At the r2SCAN meta-GGA level, 3R-calcium disilicide(11-20) (5.7 Å thin film) shows a surface energy per unit area of 1.11 J/m2.
At the DFT (PBE) level, Al2InN3 (#36) shows a theoretical maximum gap around the Fermi energy of 2.144 eV and a theoretical occupied-unoccupied gap of 2.144 eV.
At the PBE+SOC level, WSSe (#156) shows an effective mass of electrons of 0.72 m_e.
At the DFT (PBEsol) level, CdHgTe2 (P3m1) shows an a of 4.598 angstrom and a lattice constant c of 7.537 angstrom.
At the revPBE level, a (10-10)-oriented film of tantalum(III) nitride (roughly 7 Å in thickness, outermost Ta sites occupied by Ru) shows an E_vac − EF of 4.40 eV.
According to HSE06@PBE, a two-dimensional structure of In4TeSSe2 (#8) (2-layer-thick film) (remark: doubtful) has an electron affinity of 4.60 eV.
According to revPBE+D3(BJ), a two-dimensional structure of dibismuth tritelluride (#166) (2-layer-thick film) has a theoretical bandgap of 0.65 eV. In experiments on Bi2Te3 (rhombohedral tetradymite, R-3m), the band gap is 0.14 eV (film, 10 layers, 300 K, ARPES).
At the DFT (PBE) level, PtKCsCl3Br3(11-20) (#160) (3.7 Å thin film) shows a ⟨dNN⟩ of 2.618 angstrom, a film thickness (nucleus to nucleus) of 3.520 angstrom and a smallest interatomic separation of 2.367 angstrom.
At the HSEsol level, the (11-20) surface of In2Ga2AlAs5 (R3m) (6.3 Å film) shows a theoretical minimum direct band gap of 1.194 eV.
According to r²SCAN+rVV10, a neutral Mo antisite on the Nb site in MoNbS4 (#187) (cell size N_atoms = 24) (remark: doubtful) has a density of states within about 0.4 eV of the Fermi energy of 0.282 states/eV per atom.
At the r2SCAN meta-GGA level, Hf3Zr2N5 (C2/m) shows an a of 5.565 angstrom, a cell parameter along the b axis of 3.213 angstrom and a lattice constant c of 13.30 angstrom.
At the DFT (PBEsol) level, copper chromium diselenide (#160) shows an a of 3.683 angstrom, a lattice constant c of 18.83 angstrom, a crystal density of 6.159 g/cm^3, a ⟨dNN⟩ of 2.388 angstrom and a smallest interatomic separation of 2.313 angstrom. In the lab, it shows a = 3.677, c = 19.38 Å (X-ray powder diffraction).
At the DFT (PBEsol) level, TiZrNb2O8 (#139) shows a formation energy per atom of -2.83 eV atom⁻¹.
At the r2SCAN meta-GGA level, SnGaAg2(11-20) (#187) (6.5 Å thin film) shows an E_vac − EF of 4.34 eV.
According to PBEsol+D3(BJ), ordered Mg0.5Zn0.5O(11-20) (#156) (9.8 Å thin film) has an IP of 5.65 eV.
According to DFT-LDA, the (001) surface of TiNbN2 (I41/amd) (4.3 Å film) has an E_vac − EF of 3.29 eV.
At the EAM (force field) level, TaW3Mo (Fmm2) shows a lowest zone-center optical phonon frequency (negative if imaginary) of 69.37 cm-1.
According to MS2, 2H-aluminum monophosphide(10-10) (16.7 Å thin film) has an electron affinity of 3.72 eV.
At the MACE-MPA-0 (machine-learned potential) level, NbBiLi2O6 (#148) shows an average volume per atom of 11.9 Å³ per atom.
At the DFT (PBEsol) level, the (100) surface of Ni2InSb (Pmn21) (3.8 Å film) shows a surface energy per unit area of 1.11 J/m2.
According to rVV10, MnSb2Se4 (P-1) (remark: not the ground state) has an a of 4.049 angstrom, a cell parameter along the b axis of 6.972 angstrom and a lattice constant c of 14.05 angstrom.
At the DFT-LDA level, a neutral Ge antisite on the Si site in Ge2SiN4 (#122) (28-atom supercell, referenced to the pure elements) (remark: doubtful: it includes the strain energy of another functional's geometry) shows a formation energy of 2.82 eV.
According to rev-vdW-DF2, a two-dimensional structure of Ge2NI (#31) (2-layer-thick film) has an IP of 5.26 eV.
At the LDA+U level, a neutral O monovacancy (next to 1 Ti) in lead zirconate titanate 50/50 (#99) (cell size N_atoms = 30) (remark: doubtful) shows a total magnetic moment per cell of 0.458 μ_B and a highest spin magnetic moment among all atomic sites of 0.182 μ_B.
At the r2SCAN meta-GGA level, Al6GaN7 (#160) shows a formation energy per atom of -1.52 eV atom⁻¹.
According to rev-vdW-DF2, pyrite-type RhSe2 (Pa-3) has a density of states within about 0.4 eV of the Fermi energy of 0.668 states/eV per atom.
According to DFT (PBEsol), ordered Sn0.25Ge0.75O2 (#5) has a bulk elastic modulus of 14 GPa.
According to DFT (PBEsol), Al6Co(100) (#12) (12.9 Å thin film) has a density of states within about 0.2 eV of the Fermi energy of 0.391 states/eV per atom.
At the revTPSS level, wurtzite aluminium nitride(10-10) (#186) (13.5 Å thin film) shows an IP of 5.66 eV. As measured, AlN (P63mc) has an ionisation energy of 9.5 eV (air-exposed epitaxial film, unchanged after sputter and anneal, synchrotron ARUPS).
According to r2SCAN meta-GGA, Al6P3Sb2As (#6) has an avg. distance from As to its 4 NNs of 2.496 angstrom and an avg. distance from Sb to its 4 NNs of 2.609 angstrom.
According to DFT (PBEsol), a neutral As antisite on the In site (next to 1 As and 3 Sb) in CuPt-ordered InAs0.5Sb0.5 (#160) (cell size N_atoms = 28) (remark: doubtful) has a total magnetic moment per cell of 0.429 μ_B and a highest spin magnetic moment among all atomic sites of 0.047 μ_B.
At the DFT (PBEsol) level, a sheet of Nb3S3Te2Se (remark: doubtful: the average over energy may be far from the value at the Fermi level itself, and can even change the other way) shows a density of states within about 0.4 eV of the Fermi energy of 0.742 states/eV per atom.